Computed values

compound	space group	system	functional	remark	volume [Å³ per atom]	measured
MgPtSi	F-43m	-	DFT-HSE06	-	17.4	-
rhombohedral Ga4BAs5	#160	-0.5% strain applied along the [11-20] axis	MACE-MPA-0 (machine-learned potential)	-	21.7	-
tetragonal NbAs	#109	-	DFT-r2SCAN	-	17.6	volume = 17.39 Å³/atom (diffraction)
orthorhombic Al3P2As	#44	+1.5% isotropic strain within the (100) plane	PET-MAD-S 1.6+D3(BJ) (machine-learned potential)	-	21.4	-
triclinic CuAgAl2C2O2Cl8	#1	-	rVV10	-	23.5	-
Rb2MgSnSe4	I-4	-	PET-OMAD-S (machine-learned potential)	-	32.6	-
AuCoS2	R-3m	-	DFT-PBEsol	-	16.3	-
tetragonal LaGa3Al4	#123	-	PET-OMat-S (machine-learned potential)	-	20.3	-
tetragonal Ba3Sr	#123	-	DFT (LDA)	-	52.4	-
monoclinic Na2MoO2Se2	#15	-	SevenNet-l3i5 (machine-learned potential)	doubtful: it relaxed to a cell whose proportions differ from the given one's by over 8%	24.4	-
orthorhombic PbCdO2	#62	at p = 8 GPa	vdW-DF	-	15.7	-
C15 NbCo2	#227	-	HSE12s	-	12.4	volume = 12.95 Å³/atom (diffraction)
tetragonal SrCuIn2Ge	#107	-	DFT-r2SCAN	-	23.0	-
cubic BAs	#216	-3% strain applied along the [001] axis	DFT-HSE06	-	13.3	unstrained BAs (F-43m): volume = 13.63 Å³/atom (diffraction)
rhombohedral SrAu4P2	#166	-	DFT-r2SCAN	-	20.0	-
tetragonal SnGe2Si5	#111	-1% strain applied along the [001] axis	DFT-r2SCAN	-	22.3	-
triclinic Nb3Mo2WRu3Ni3	#2	-	DFT-PBEsol	-	14.1	-
orthorhombic As2S3	#62	-	r²SCAN+D3(BJ)	-	21.9	As2S3 (P21/c): volume = 23.14 Å³/atom (diffraction)
orthorhombic BaLaAuTe3	#63	-	DFT-PBEsol	-	32.4	-
tetragonal Mg2GeO4	#121	-	B1WC	-	13.2	Mg2GeO4 (Fd-3m): volume = 10.01 Å³/atom (diffraction)
tetragonal Sc6CoNi3Zn2	#107	-	DFT-PBEsol	-	16.0	-
tetragonal Li2O	#136	-1.2% isotropic strain within the (110) plane	DFT-r2SCAN	-	9.1	unstrained Li2O (Fm-3m): volume = 8.23 Å³/atom (diffraction)
monoclinic Si2SnGe	#9	-	LAK	-	24.9	-
tetragonal CsRbMg2Bi2	#99	-	DFT-PBEsol	-	36.4	-
trigonal Ta2ZrCN2	#156	-	OFR2	-	11.2	-
orthorhombic In5PAs3Sb	#44	-	DFT-PBEsol	-	28.8	-
tetragonal Ga4AsSb3	#115	-	TM	-	26.7	-
triclinic AuBr3	#2	-	PBEsol+D3(BJ)	-	27.6	AuBr3 (P21/c): volume = 30.66 Å³/atom (diffraction)
trigonal CsYHgF6	#149	-1% strain applied along the [0001] axis	DFT-r2SCAN	-	22.3	-
monoclinic Pb5Se4Te	#12	+1.5% strain applied along the [001] axis	DFT-PBEsol	-	29.5	-
orthorhombic Ru2RhNiAl4	#25	-	HISS	-	12.7	-
tetragonal Y2ZnAlC	#123	-	vdW-DF2	-	20.4	-